Al2GaP2Sb (I-4m2) by PBEsol on HSE06 bands + SOC → hole drift mobility μp (⊥ c, T = 300 K) 720.8 cm²/(V s), μh along c at 300 K 335.5 cm²/(V s), μp (∥ stress, 300 K) 335.5 cm²/(V s), mean hole mobility transverse to the applied stress at 300 K 720.8 cm²/(V s)
InAlN2 (I-42d) by PBEsol on HSE06 bands + SOC → hole drift mobility μp (⊥ c, T = 300 K) 32.26 cm²/(V s), μh along c at 300 K 53.92 cm²/(V s), μp (∥ stress, 300 K) 53.92 cm²/(V s), mean hole mobility transverse to the applied stress at 300 K 32.26 cm²/(V s)
MgCaTe2 (R-3m) by PBEsol on HSE06 bands + SOC → hole drift mobility μp (⊥ c, T = 300 K) 40.47 cm²/(V s), μh along c at 300 K 75.96 cm²/(V s), μp (∥ strained plane, avg., 300 K) 40.47 cm²/(V s), μh (300 K, perpendicular to the strained plane) 75.96 cm²/(V s)
Cd2SSe (P-4m2) by PBEsol on HSE06 bands + SOC (remark: doubtful) → hole drift mobility μp (⊥ c, T = 300 K) 44.30 cm²/(V s), μh along c at 300 K 34.02 cm²/(V s), μp (∥ strained plane, avg., 300 K) 39.16 cm²/(V s), μh (300 K, perpendicular to the strained plane) 44.30 cm²/(V s)
Janus SnSSe (P3m1) by PBEsol on HSE06 bands + SOC → hole drift mobility μp (⊥ c, T = 300 K) 36.07 cm²/(V s), μh along c at 300 K 3.284 cm²/(V s), μp (∥ stress, 300 K) 36.07 cm²/(V s), mean hole mobility transverse to the applied stress at 300 K 19.68 cm²/(V s)
B3P2Sb (P3m1) by PBEsol on HSE06 bands + SOC → hole drift mobility μp (⊥ c, T = 300 K) 2440 cm²/(V s), μh along c at 300 K 599.8 cm²/(V s), μp (∥ strained plane, avg., 300 K) 2440 cm²/(V s), μh (300 K, perpendicular to the strained plane) 599.8 cm²/(V s)
Cd2STe (P-4m2) by PBEsol on HSE06 bands + SOC (remark: doubtful) → hole drift mobility μp (⊥ c, T = 300 K) 126.6 cm²/(V s), μh along c at 300 K 51.85 cm²/(V s), μp (∥ stress, 300 K) 126.6 cm²/(V s), mean hole mobility transverse to the applied stress at 300 K 89.22 cm²/(V s)
wurtzite BP (P63mc) by PBEsol on HSE06 bands + SOC (remark: doubtful) → hole drift mobility μp (⊥ c, T = 300 K) 2147 cm²/(V s), μh along c at 300 K 1714 cm²/(V s), μp (∥ strained plane, avg., 300 K) 1930 cm²/(V s), μh (300 K, perpendicular to the strained plane) 2147 cm²/(V s) [lab value: BP (F-43m): hole mobility 500 cm²/(V s) (1e+18 carriers per cm³, 295 K); BP (sphalerite, F-43m): hole mobility 70 cm²/(V s) (300 K, low-temperature form)]
wurtzite CdSe by PBEsol on HSE06 bands + SOC → hole drift mobility μp (⊥ c, T = 300 K) 40.67 cm²/(V s), μh along c at 300 K 33.43 cm²/(V s), μp (∥ strained plane, avg., 300 K) 37.05 cm²/(V s), μh (300 K, perpendicular to the strained plane) 40.67 cm²/(V s) [lab value: hole mobility 40 cm²/(V s) (300 K, Hall mobility, Hall effect), hole mobility 50 cm²/(V s) (300 K)]
Ga2BAs3 (I-4m2) by PBEsol on HSE06 bands + SOC → hole drift mobility μp (⊥ c, T = 300 K) 1302 cm²/(V s), μh along c at 300 K 972.2 cm²/(V s), μp (∥ strained plane, avg., 300 K) 1302 cm²/(V s), μh (300 K, perpendicular to the strained plane) 972.2 cm²/(V s)
Mg2Rb2PAs (P4mm) by PBEsol on HSE06 bands + SOC (remark: doubtful: differences from other cells or methods may come from unequal k-meshes, smearings or other settings) → hole drift mobility μp (⊥ c, T = 300 K) 29.17 cm²/(V s), μh along c at 300 K 5.113 cm²/(V s)
ZrHfS4 (P-3m1) by PBEsol on HSE06 bands + SOC → hole drift mobility μp (⊥ c, T = 300 K) 10.12 cm²/(V s), μh along c at 300 K 52.75 cm²/(V s), μp (∥ strained plane, avg., 300 K) 10.12 cm²/(V s), μh (300 K, perpendicular to the strained plane) 52.75 cm²/(V s)
WSSe (R3m) by PBEsol on HSE06 bands + SOC → hole drift mobility μp (⊥ c, T = 300 K) 471.3 cm²/(V s), μh along c at 300 K 229.0 cm²/(V s), μp (∥ strained plane, avg., 300 K) 471.3 cm²/(V s), μh (300 K, perpendicular to the strained plane) 229.0 cm²/(V s)
Al2GaInN4 (I-42m) by PBEsol on HSE06 bands + SOC → hole drift mobility μp (⊥ c, T = 300 K) 59.59 cm²/(V s), μh along c at 300 K 57.60 cm²/(V s), μp (∥ strained plane, avg., 300 K) 59.59 cm²/(V s), μh (300 K, perpendicular to the strained plane) 57.60 cm²/(V s)
Mg2SSe (R-3m) by PBEsol on HSE06 bands + SOC → hole drift mobility μp (⊥ c, T = 300 K) 49.61 cm²/(V s), μh along c at 300 K 5.997 cm²/(V s), μp (∥ strained plane, avg., 300 K) 49.61 cm²/(V s), μh (300 K, perpendicular to the strained plane) 5.997 cm²/(V s)
AlInP2 (P-4m2) by PBEsol on HSE06 bands + SOC → hole drift mobility μp (⊥ c, T = 300 K) 196.5 cm²/(V s), μh along c at 300 K 186.8 cm²/(V s), μp (∥ strained plane, avg., 300 K) 191.6 cm²/(V s), μh (300 K, perpendicular to the strained plane) 196.5 cm²/(V s)
HfTiS4 (P-3m1) by PBEsol on HSE06 bands + SOC → hole drift mobility μp (⊥ c, T = 300 K) 18.29 cm²/(V s), μh along c at 300 K 77.71 cm²/(V s), μp (∥ strained plane, avg., 300 K) 18.29 cm²/(V s), μh (300 K, perpendicular to the strained plane) 77.71 cm²/(V s)
trigonal Se by PBEsol on HSE06 bands + SOC → hole drift mobility μp (⊥ c, T = 300 K) 28.54 cm²/(V s), μh along c at 300 K 85.78 cm²/(V s), μp (∥ strained plane, avg., 300 K) 28.54 cm²/(V s), μh (300 K, perpendicular to the strained plane) 85.78 cm²/(V s) [lab value: hole mobility 0.15 cm²/(V s) (trigonal, single crystal, 1e+14 carriers per cm³, 298 K, Hall mobility, approximate, thermally activated mobility, not lattice-limited, Hall effect and conductivity), hole mobility 28 cm²/(V s) (single crystal, along c, 300 K, magnetoconductivity up to 30 kG), hole mobility 5 cm²/(V s) (gray, 298 K)]